Calculated properties

Crystal	Symmetry	System	Functional	Remark	Result	lab value
HfNbAlC	P3̄m1, no. 164	-	DFT (PBE)	-	density of states within about 0.4 eV of the Fermi energy 0.348 states/eV per atom	-
TaMoSe₂Te₂	P6̄m2, no. 187	Cl_{Te} defect, 1-in-8 replacement	PET-OMAD-S (machine-learned potential)	doubtful: it includes the strain energy of another functional's geometry	substitution energy E_sub -0.29 eV	-
NbN	I4₁md, no. 109	-	DFT (r2SCAN)	-	elastic stiffness constant C44 220.9 GPa; ν_H 0.203; polycrystalline longitudinal elastic wave velocity v_l 8.974 km s⁻¹; transverse sound velocity v_t of the polycrystalline aggregate 5.475 km s⁻¹; Debye temperature (elastic) 812.7 K	NbN (hexagonal epsilon-NbN, P63/mmc): Poisson's ratio = 0.272 (ceramic, 300 K, ultrasonic interferometry), longitudinal speed of sound = 8.77 km/s (ceramic, 300 K, ultrasonic interferometry), transverse speed of sound = 4.91 km/s (ceramic, 300 K, ultrasonic interferometry), Debye temperature = 738 K (ceramic, 300 K, from elastic constants, ultrasonic interferometry)
PtSeTe	Cm, no. 8	S_{Se} defect (site 2 of 3), 1-in-9 replacement	DFT (LDA)	-	density of states within about 0.4 eV of the Fermi energy 0.363 states/eV per atom	-
Co₂Si	Pnma, no. 62	Fe_{Co} defect (site 1 of 2), 1-in-16 replacement	SevenNet-0 (machine-learned potential)	-	substitution energy E_sub 0.15 eV	-
Ti₅CP₄	C2/m, no. 12	neutral V_{Ti} defect (site 3 of 3), 30-atom cell, μ_i = μ_i(pure element)	DFT (PBE)	doubtful: it includes the strain energy of another functional's geometry	E_form 4.05 eV	-
TiNbAl₆	C2/m, no. 12	Zn_{Al} defect (next to 8 Al, 1 Nb and 3 Ti), doped with 16.7% zinc	DFT (PBEsol)	-	density of states within about 0.4 eV of the Fermi energy 0.431 states/eV per atom	-
ordered GaSe₀.₈₇₅S₀.₁₂₅	Cm, no. 8	-	DFT (LDA)	doubtful: it includes the strain energy of another functional's geometry	formation energy per atom -0.59 eV per atom	-
Fe₂Pt₃PdNi₂	Cmmm, no. 65	Co_{Fe} defect, doped with 25% cobalt	DFT (PBE)	-	density of states within about 0.4 eV of the Fermi energy 1.045 states/eV per atom; spin polarization ratio near the Fermi energy -54.41 %; net spin magnetic moment per cell 17.69 μB; maximum local spin moment 3.199 μB	-
ordered Al₀.₅Ga₀.₅As	Cm, no. 8	-	GFN1-xTB (tight binding)	-	maximum phonon frequency at Γ (simulation cell) 323.0 1/cm	-
In5GaTe2Se4	-	sheet	DFT (LDA)	doubtful	ionization potential 5.77 eV	-
cubic antiperovskite Ca₃NAs	-	-	DFT (r2SCAN)	-	volume 21.5 Å³/atom	Ca3NAs (Pnma): volume = 21.45 Å³/atom (diffraction)
TaWSi₄	Cmmm, no. 65	(010) face, 15.9-Å-thick slab	DFT (r2SCAN)	-	E_vac − E_F 4.28 eV	-
GeBi₂Te₄	R3̄m, no. 166	free-standing 2D crystal, 2 layers thick	rev-vdW-DF2	-	average distance from each atom to its closest neighbor 3.041 Å; vertical height h between the lowest and highest atoms 24.98 Å; mean layer spacing 13.93 Å	-
LaCd	-	thin (110)-oriented layer, with a thickness of about 11 Å	DFT (LDA)	-	theoretical electronic band gap 0.00 eV	-
K₂NaCl₃	P3̄m1, no. 164	O_{Cl} defect (next to 6 K), 1-in-12 replacement	DFT (PBEsol)	-	cell length a 4.205 Å; cell length c 10.47 Å; mean dopant-site bond length (CN = 6) 2.919 Å; per-atom volume change ΔV/V_0 -2.767 %	-
HfSnS₃Se	P3m1, no. 156	As_{S} defect (site 2 of 3), 1-in-12 replacement	PBE+D3(BJ)	-	theoretical energy separation between the highest filled and lowest empty states 0.000 eV	-
CdSnAs₂	R3̄m, no. 166	(112̄0) face, 8.0-Å-thick slab	optB88-vdW	-	E_vac − E_F 4.83 eV	-
ordered Zr₀.₅Ti₀.₅Se₂	-	free-standing 2D crystal, +0.5% in-plane biaxial strain	GFN1-xTB (tight binding)	-	density of states within about 0.4 eV of the Fermi energy 0.876 states/eV per atom	-
K₂PdCl₄	P4/mmm, no. 123	neutral V_{Cl} defect, biaxially strained by +0.75% in the (001) plane, supercell of 28 atoms, pure-element chemical potentials	PET-OMat-S (machine-learned potential)	-	E_form 2.56 eV	-
ZrSi₃O₈	Cmmm, no. 65	(100) face, 9.1-Å-thick slab	HSE06@PBE	-	ionization potential 8.10 eV	-
AlB₃N₄	Amm2, no. 38	-	DFT (PBEsol)	-	average high-frequency dielectric constant 4.754; polarization-averaged long-wavelength refractive index 2.180	-
HfVH₄	R3̄m, no. 166	-	DFT (PBE)	-	density of states within about 0.4 eV of the Fermi energy 0.480 states/eV per atom; spin polarization ratio near the Fermi energy 7.45 %; maximum local spin moment 0.765 μB	-
eta-MgZn₂	-	(101̄0) face, 8.9-Å-thick slab	SevenNet-0 (machine-learned potential)	-	E_surf 0.66 J m⁻²	-
ScNbGa₂	-	thin (110)-oriented layer, with a thickness of about 8 Å	DFT (r2SCAN)	-	density of states within about 0.2 eV of the Fermi energy 0.612 states/eV per atom	-
3R-WS2	R3m	sheet, 1 layer	DFT (LDA)	-	theoretical direct band gap 1.995 eV	bulk WS2 (3R, R3m): smallest direct gap = 2.06 eV (77 K, A exciton transition energy, exciton binding not added)
NaYF4	R-3m	(11-20) surface, 5.9 Å film	PBE0@PBE	-	theoretical direct band gap 8.839 eV	-
Ti₂CN	Pmmn, no. 59	neutral N_{C} defect, 32-site supercell	DFT (PBEsol)	-	average outward displacement of the defect's nearest neighbors 0.009 Å; largest host-atom relaxation distance 0.018 Å	-
3C-SiC	-	Ge_{Si} defect, 1-in-16 replacement	MS2	doubtful: it includes the strain energy of another functional's geometry	substitution energy E_sub 1.24 eV	-
WSSe	R3m, no. 160	free-standing 2D crystal, 2 layers thick	DFT (PBEsol)	-	electron effective mass m* 0.62 m_e	-
beta-Y₂Si₂O₇	C2/m, no. 12	-	SevenNet-l3i5 (machine-learned potential)	-	volume 13.4 Å³/atom	volume = 12.92 Å³/atom (280 K, diffraction)
TaWMo	P3m1, no. 156	-	BLYP	-	density of states within about 0.4 eV of the Fermi energy 0.504 states/eV per atom	-